Calculated properties

Calculations on NbTiGe2 (P2/m) with PBEsol yield a Poisson's ratio from the Hill-averaged bulk and shear moduli of 0.309, a polycrystalline P-wave velocity of 5.571 km s⁻¹, an aggregate shear-wave velocity V_S of 2.929 km s⁻¹ and an elastic Debye temperature θ_D of 386.9 K.
Calculations on Mg3HgS4 (P-43m) with PBEsol+D3(BJ) yield a Poisson's ratio from the Hill-averaged bulk and shear moduli of 0.390, a polycrystalline P-wave velocity of 4.752 km s⁻¹, an aggregate shear-wave velocity V_S of 2.020 km s⁻¹ and an elastic Debye temperature θ_D of 239.3 K.
Calculations on CsVP2 (Fd-3m) with PBEsol yield a Poisson's ratio from the Hill-averaged bulk and shear moduli of 0.469.
With PBEsol, we obtain for ordered WSi0.5Ge0.5 (Pmmm) a Poisson's ratio from the Hill-averaged bulk and shear moduli of 0.349, a polycrystalline P-wave velocity of 4.939 km s⁻¹, an aggregate shear-wave velocity V_S of 2.381 km s⁻¹ and an elastic Debye temperature θ_D of 324.4 K.
With PBEsol, we obtain for Nb3Pd (Pm-3n) a Poisson's ratio from the Hill-averaged bulk and shear moduli of 0.335, a polycrystalline P-wave velocity of 5.648 km s⁻¹, an aggregate shear-wave velocity V_S of 2.812 km s⁻¹ and an elastic Debye temperature θ_D of 366.1 K.
Calculations on NbCo4Al (F-43m) with PBEsol yield a Poisson's ratio from the Hill-averaged bulk and shear moduli of 0.316, a polycrystalline P-wave velocity of 6.713 km s⁻¹, an aggregate shear-wave velocity V_S of 3.485 km s⁻¹ and an elastic Debye temperature θ_D of 510.4 K.
Calculations on A15 Mo3Ge with r2SCAN yield a Poisson's ratio from the Hill-averaged bulk and shear moduli of 0.284, a polycrystalline P-wave velocity of 6.527 km s⁻¹, an aggregate shear-wave velocity V_S of 3.585 km s⁻¹ and an elastic Debye temperature θ_D of 481.9 K. Measurements on it find a Debye temperature of 510 K (polycrystal, calorimetric, low-temperature specific heat).
With WC, we obtain for MgTlBi (F-43m) a Poisson's ratio from the Hill-averaged bulk and shear moduli of 0.314, a polycrystalline P-wave velocity of 2.660 km s⁻¹, an aggregate shear-wave velocity V_S of 1.384 km s⁻¹ and an elastic Debye temperature θ_D of 148.3 K.
Calculations on ordered Hf0.5Zr0.5Ga (Amm2) with PBEsol yield a Poisson's ratio from the Hill-averaged bulk and shear moduli of 0.257, a polycrystalline P-wave velocity of 4.979 km s⁻¹, an aggregate shear-wave velocity V_S of 2.848 km s⁻¹ and an elastic Debye temperature θ_D of 356.6 K.
With PBEsol, we obtain for Ti3NbN4 (Pm-3m) a Poisson's ratio from the Hill-averaged bulk and shear moduli of 0.229, a polycrystalline P-wave velocity of 9.615 km s⁻¹, an aggregate shear-wave velocity V_S of 5.702 km s⁻¹ and an elastic Debye temperature θ_D of 883.2 K.
With BLYP, we obtain for AlNbO4 (F-43m) a Poisson's ratio from the Hill-averaged bulk and shear moduli of 0.392, a polycrystalline P-wave velocity of 7.503 km s⁻¹, an aggregate shear-wave velocity V_S of 3.159 km s⁻¹ and an elastic Debye temperature θ_D of 364.5 K.
With PBEsol, we obtain for La2ZnCu (Amm2) a Poisson's ratio from the Hill-averaged bulk and shear moduli of 0.389, a polycrystalline P-wave velocity of 2.837 km s⁻¹, an aggregate shear-wave velocity V_S of 1.210 km s⁻¹ and an elastic Debye temperature θ_D of 140.6 K.
Calculations on beta-Ti3Au (Pm-3n) with r2SCAN yield a Poisson's ratio from the Hill-averaged bulk and shear moduli of 0.280, a polycrystalline P-wave velocity of 5.423 km s⁻¹, an aggregate shear-wave velocity V_S of 2.999 km s⁻¹ and an elastic Debye temperature θ_D of 391.0 K.
Calculations on K2Na2HgAs2 (R-3m) with PBEsol (remark: doubtful: two programs disagree under PBEsol) yield a Poisson's ratio from the Hill-averaged bulk and shear moduli of 0.335, an aggregate shear-wave velocity V_S of 1.409 km s⁻¹ and an elastic Debye temperature θ_D of 146.8 K.
With PBEsol, we obtain for La2CuAl (Pmm2) a Poisson's ratio from the Hill-averaged bulk and shear moduli of 0.278, a polycrystalline P-wave velocity of 3.680 km s⁻¹, an aggregate shear-wave velocity V_S of 2.039 km s⁻¹ and an elastic Debye temperature θ_D of 235.7 K.
Calculations on rock-salt NaCl (Fm-3m) with PBEsol yield a Poisson's ratio from the Hill-averaged bulk and shear moduli of 0.254, a polycrystalline P-wave velocity of 4.589 km s⁻¹, an aggregate shear-wave velocity V_S of 2.634 km s⁻¹ and an elastic Debye temperature θ_D of 310.6 K. Experimentally, NaCl (Fm-3m) has a Poisson's ratio of 0.25 (cubic, polycrystal, 293 K), a longitudinal speed of sound of 4.51 km/s (halite, 298 K, isotropic average from elastic moduli), a transverse speed of sound of 2.58 km/s (298 K, isotropic medium value) and a Debye temperature of 308 K (calorimetric, from low-temperature specific heat).
Calculations on Pt2Rh3Au4 (Fmm2) with PBEsol yield a Poisson's ratio from the Hill-averaged bulk and shear moduli of 0.373, a polycrystalline P-wave velocity of 4.141 km s⁻¹, an aggregate shear-wave velocity V_S of 1.865 km s⁻¹ and an elastic Debye temperature θ_D of 251.6 K.
Calculations on ZnTiF6 (Fm-3m) with HSE06 yield a Poisson's ratio from the Hill-averaged bulk and shear moduli of 0.328, a polycrystalline P-wave velocity of 6.556 km s⁻¹, an aggregate shear-wave velocity V_S of 3.316 km s⁻¹ and an elastic Debye temperature θ_D of 451.5 K.
Calculations on Tl4SbBi3 (P-43m) with HSE06 yield a Poisson's ratio from the Hill-averaged bulk and shear moduli of 0.314, a polycrystalline P-wave velocity of 2.477 km s⁻¹, an aggregate shear-wave velocity V_S of 1.290 km s⁻¹ and an elastic Debye temperature θ_D of 125.8 K.
Calculations on rock-salt CaSe (Fm-3m) with PBEsol yield a Poisson's ratio from the Hill-averaged bulk and shear moduli of 0.227, a polycrystalline P-wave velocity of 5.021 km s⁻¹, an aggregate shear-wave velocity V_S of 2.984 km s⁻¹ and an elastic Debye temperature θ_D of 335.2 K.
Calculations on HfWGa4 (F-43m) with PBEsol yield a Poisson's ratio from the Hill-averaged bulk and shear moduli of 0.410, a polycrystalline P-wave velocity of 3.923 km s⁻¹, an aggregate shear-wave velocity V_S of 1.535 km s⁻¹ and an elastic Debye temperature θ_D of 208.1 K.
Calculations on TiIrCdAl (F-43m) with rVV10 yield a Poisson's ratio from the Hill-averaged bulk and shear moduli of 0.415.
Calculations on NaCl-type YAs with PBEsol yield a Poisson's ratio from the Hill-averaged bulk and shear moduli of 0.228, a polycrystalline P-wave velocity of 5.218 km s⁻¹, an aggregate shear-wave velocity V_S of 3.098 km s⁻¹ and an elastic Debye temperature θ_D of 355.3 K.
With HSE06, we obtain for Ni6In2C (Fm-3m) a Poisson's ratio from the Hill-averaged bulk and shear moduli of 0.384, a polycrystalline P-wave velocity of 4.923 km s⁻¹, an aggregate shear-wave velocity V_S of 2.133 km s⁻¹ and an elastic Debye temperature θ_D of 314.9 K.
Calculations on Ti3AlC (Pm-3m) with r2SCAN yield a Poisson's ratio from the Hill-averaged bulk and shear moduli of 0.230, a polycrystalline P-wave velocity of 8.522 km s⁻¹, an aggregate shear-wave velocity V_S of 5.045 km s⁻¹ and an elastic Debye temperature θ_D of 682.1 K. Experiment gives Ti3AlC (Pm-3m) a Poisson's ratio of 0.25 (powder).
With PBEsol, we obtain for ZrAuGa (F-43m) a Poisson's ratio from the Hill-averaged bulk and shear moduli of 0.323, a polycrystalline P-wave velocity of 4.510 km s⁻¹, an aggregate shear-wave velocity V_S of 2.305 km s⁻¹ and an elastic Debye temperature θ_D of 282.7 K.
With PBEsol, we obtain for ordered ScGa0.5Al0.5 (Fm-3m) a Poisson's ratio from the Hill-averaged bulk and shear moduli of 0.301.
Calculations on VMoSi2 (Pmm2) with PBEsol yield a Poisson's ratio from the Hill-averaged bulk and shear moduli of 0.368, a polycrystalline P-wave velocity of 6.607 km s⁻¹, an aggregate shear-wave velocity V_S of 3.015 km s⁻¹ and an elastic Debye temperature θ_D of 423.5 K.
With HSE06, we obtain for Ni4InGe3 (Im-3m) a Poisson's ratio from the Hill-averaged bulk and shear moduli of 0.440, a polycrystalline P-wave velocity of 4.342 km s⁻¹, an aggregate shear-wave velocity V_S of 1.426 km s⁻¹ and an elastic Debye temperature θ_D of 204.6 K.
With r2SCAN, we obtain for Cr3Si-type Nb3Rh a Poisson's ratio from the Hill-averaged bulk and shear moduli of 0.308, a polycrystalline P-wave velocity of 6.048 km s⁻¹, an aggregate shear-wave velocity V_S of 3.185 km s⁻¹ and an elastic Debye temperature θ_D of 412.0 K.
With LDA, we obtain for Ba2ZrNbO6 (Fm-3m) a Poisson's ratio from the Hill-averaged bulk and shear moduli of 0.279, a polycrystalline P-wave velocity of 6.898 km s⁻¹, an aggregate shear-wave velocity V_S of 3.818 km s⁻¹ and an elastic Debye temperature θ_D of 526.8 K.
With PBEsol, we obtain for zinc-blende GaN a Poisson's ratio from the Hill-averaged bulk and shear moduli of 0.261, an empirically predicted hardness H_V of 16.14 GPa, a polycrystalline P-wave velocity of 7.355 km s⁻¹, an aggregate shear-wave velocity V_S of 4.180 km s⁻¹ and an elastic Debye temperature θ_D of 615.4 K. In experiments on GaN (F-43m), the Knoop hardness is 1830 kgf/mm² (zincblende). In experiments on GaN (P63mc), the Poisson's ratio is 0.183 (298 K), the transverse speed of sound is 4.44 km/s (from the single-crystal elastic constants) and the Debye temperature is 600 K (298 K). In experiments on GaN (wurtzite, P63mc), the longitudinal speed of sound is 8 km/s.